Crystal & Symmetry & experimental value & Method & Remark & Result \\
\hline
monoclinic Sc$_{3}$Pt$_{2}$Rb$_{3}$S$_{10}$ & Cm & - & DFT-HSE06 & - & calculated energy gap 1.74 eV \\
AgPtAsS2 & Cmc21 & - & r2SCAN+rVV10 & - & magnetic moment per atom 0.00 Bohr magnetons per atom \\
Te2Br & P-1 & Te2Br (Pnma): volume 31.98 Å³/atom (diffraction) & rev-vdW-DF2 & - & V/N 34.9 Å3/atom \\
rhombohedral Ni$_{2}$La$_{9}$As$_{8}$ & R-3m & - & DFT-r2SCAN & - & site magnetic moment (max.) 0.42 μ_B; volume magnetization μ$_{0M}$ 0.01 T; absolute spin polarisation at the Fermi level 34 %; energetic preference for ferromagnetism over the lowest-lying alternative ordering 0.0 meV per magnetic atom \\
orthorhombic Ni$_{3}$Ta$_{2}$ & Immm & - & DFT-r2SCAN & - & magnetic moment per atom 0.16 Bohr magnetons per atom \\
rhombohedral VLiRb$_{2}$Cl$_{6}$ & R-3m & - & r2SCAN+U & the magnetic order is undecided & site magnetic moment (max.) 1.76 μ_B; volume magnetization μ$_{0M}$ 0.09 T; energetic preference for ferromagnetism over the lowest-lying alternative ordering 0.0 meV per magnetic atom \\
orthorhombic VKO$_{2}$ & Pna2$_{1}$ & - & DFT-r2SCAN & - & density ρ 3.17 g/cm³; energy relative to competing phases 108 meV/atom; atomisation energy per atom 5.03 eV per atom \\
monoclinic Li$_{2}$NaF$_{6}$ & C2/m & - & r2SCAN+rVV10 & - & calculated energy gap 2.08 eV \\